{"compound": "vacancy-ordered double perovskite rubidium hexachlorotellurate", "method": "PET-OMAD-S (machine-learned potential)", "V/N [Å³ per atom]": 29.6, "measured": "volume 29.66 Å³/atom (diffraction)"}